DFT results

formula & symmetry & system & method & volume per atom [Å^3/atom] & measured \\
\hline
Au5Cd & P3112 & no spin & r²SCAN & 17.9 & - \\
HfNiBe & P-6m2 & - & LDA & 12.9 & - \\
MoAl$_{4}$ & Cm & - & r2SCAN+rVV10 & 15.8 & - \\
ε-Cu3Sb & Pmmn & - & r²SCAN & 14.6 & - \\
CeCoSi & P-62m & - & r²SCAN & 16.5 & - \\
HfZrS2 & P-6m2 & - & r²SCAN & 17.5 & - \\
RaBaAu & R3m & - & r²SCAN & 52.3 & - \\
Zn$_{2}$FeTaO$_{6}$ & R3 & - & r2SCAN+U & 10.7 & - \\
Ba$_{3}$CuZnSb$_{3}$ & R3 & - & r²SCAN & 34.0 & - \\
LiBi3O4Cl2 & Amm2 & - & r2SCAN+rVV10 & 17.7 & - \\
ScS & P63/mmc & - & r²SCAN & 17.9 & ScS (Fm-3m): volume 17.23 Å³/atom (diffraction) \\
HfTe$_{6}$Cl$_{6}$ & Pbcm & - & r2SCAN+rVV10 & 30.3 & volume 30.30 Å³/atom (diffraction) \\
Ag$_{2}$PbBr$_{4}$ & C2/m & - & r²SCAN & 29.6 & - \\
CoBe2Si & I4/mmm & - & PBEsol & 9.3 & - \\
Cs$_{2}$CrCl$_{6}$ & Fm-3m & - & r2SCAN+rVV10 & 28.5 & - \\
NaAuSb & F-43m & - & r²SCAN & 23.9 & - \\
HfGeH & Cmcm & - & r²SCAN & 13.4 & - \\
GeBr & P-3m1 & - & r2SCAN+rVV10 & 29.8 & - \\
MoSI & F-43m & - & r²SCAN & 23.9 & - \\
NaPbOCl & P4/nmm & - & r2SCAN+rVV10 & 25.8 & - \\
KLaF4 & I41/amd & - & r²SCAN & 17.0 & - \\
sodium dimolybdate & P2$_{1}$ & - & r2SCAN+rVV10 & 12.1 & - \\
BaPd$_{2}$Al$_{2}$ & I4/mmm & - & PBEsol & 21.0 & - \\
Nd2Hf2O7 & Fd-3m & - & r²SCAN & 13.8 & - \\